Gd3ONS2 (C2/m) was studied in r2SCAN, where its AFM ordering temperature (TN) equals 12 K, its T_MFA equals 17 K, its Weiss constant θ equals -28 K, its spin-wave bandwidth equals 1.6 meV, its max. magnon speed equals 0.71 km s⁻¹ and its lowest spin-wave speed c_min equals 0.39 km s⁻¹.

Within r2SCAN, BiFeO₃ (R3̄c) is found to have an AFM ordering temperature (TN) of 609 K, a T_MFA of 826 K, a Weiss constant θ of -806 K, a spin-wave bandwidth of 94 meV and a max. magnon speed of 33 km s⁻¹. As measured, BiFeO3 (R3c) has a Néel temperature of 370 °C (G-type). As measured, BiFeO3 (R3c) has a highest magnon energy of 72.5 meV (at 5 K, by inelastic neutron scattering, on co-aligned single crystals).

Mn(N₂H₅)₂(SO₄)₂ (P1̄) was studied in r²SCAN+U+rVV10, where its AFM ordering temperature (TN) equals 2.2 K, its T_MFA equals 8.5 K, its Weiss constant θ equals -8.5 K, its spin-wave bandwidth equals 0.88 meV, its max. magnon speed equals 0.71 km s⁻¹ and its lowest spin-wave speed c_min equals 0.09 km s⁻¹. When Mn(N2H5)2(SO4)2 (P-1) is measured, the Néel temperature is 2.09 K (powder, heat capacity) and the Curie-Weiss temperature is -5.5 K (powder, magnetic susceptibility).

LaFe₂Ga₂C (P4/mmm) was studied in r2SCAN, where its AFM ordering temperature (TN) equals 542 K, its T_MFA equals 845 K, its Weiss constant θ equals 612 K, its spin-wave bandwidth equals 446 meV and its max. magnon speed equals 27 km s⁻¹.

Within r2SCAN, MgInCrS4 (Imma) is found to have an AFM ordering temperature (TN) of 60 K, a T_MFA of 110 K, a Weiss constant θ of 44 K, a spin-wave bandwidth of 37 meV, a max. magnon speed of 4.6 km s⁻¹ and a lowest spin-wave speed c_min of 2.7 km s⁻¹.

TaV₂Au₂ (I4/mmm) was studied in r2SCAN (remark: With all its spins parallel, the crystal lies 131 meV per spin above this order in r2SCAN, which is far less than in the model. So its spins don't follow the model, and none of these values can be relied on), where its AFM ordering temperature (TN) equals 816 K, its T_MFA equals 1570 K, its Weiss constant θ equals -1590 K, its spin-wave bandwidth equals 531 meV and its max. magnon speed equals 140 km s⁻¹.

AgCrSe₂ (R3̄m) was studied in r2SCAN, where its AFM ordering temperature (TN) equals 109 K, its T_MFA equals 201 K, its Weiss constant θ equals 182 K, its spin-wave bandwidth equals 55 meV and its max. magnon speed equals 2.0 km s⁻¹. As measured, AgCrSe2 (R3m) has a Curie-Weiss temperature of 75 K (from the magnetic susceptibility, on a single crystal).

Within r2SCAN, La5MgRe3O16 (P-1) is found to have an AFM ordering temperature (TN) of 15 K, a T_MFA of 30 K, a Weiss constant θ of -29 K, a spin-wave bandwidth of 7.8 meV, a max. magnon speed of 4.9 km s⁻¹ and a lowest spin-wave speed c_min of 0.88 km s⁻¹. As measured, La5MgRe3O16 (P-1) has a Curie-Weiss temperature of -575 K (pillared perovskite).